DFT results

* BaSe3 (P-421m), +2.25% biaxial strain in the (001) plane, other dimensions held: PET-OMAD-S (machine-learned potential) lowest zone-center optical phonon frequency (negative if imaginary) 51.15 cm^-1
* TiMgO3, two-dimensional (2D) nanosheet: GGA-PBEsol VBM depth below vacuum 5.19 eV
* ScTlS2 (P63/mmc), +2% biaxial strain in the (10-10) plane: GGA-PBEsol total (electronic + ionic) dielectric constant 33.6
* Al2GaInN4 (Pm), +0.75% biaxial strain in the (010) plane: HSE06@PBE theoretical VBM–CBM gap 2.75 eV
* Ga3InSe3S (P3m1): GGA-PBEsol hole effective mass (harmonic mean over directions) 0.211 m₀
* NbLaO4 (P-4m2), on the lattice of LuNbO4: r2SCAN0 theoretical lowest direct band-gap energy E_dir 3.476 eV; vs lab value: unstrained NbLaO4 (monoclinic fergusonite, C2/c): band gap = 4.35 eV (powder, UV-vis diffuse reflectance)
* TiHfSrBaO6 (Pmmm), -2% uniaxial strain along [001]: GGA-PBEsol unit-cell parameter a 4.069 Å, unit-cell edge length b 5.724 Å, cell length c 5.577 Å, mass density 6.997 g/cc, mean distance to the closest neighbouring atom 2.138 Å, distance from oxygen to the closest atom in its first coordination shell 1.941 Å
* Ge5Si9 (C2), +1.6% biaxial strain in the (001) plane, other dimensions held: r²SCAN conduction-band effective mass 0.28 m₀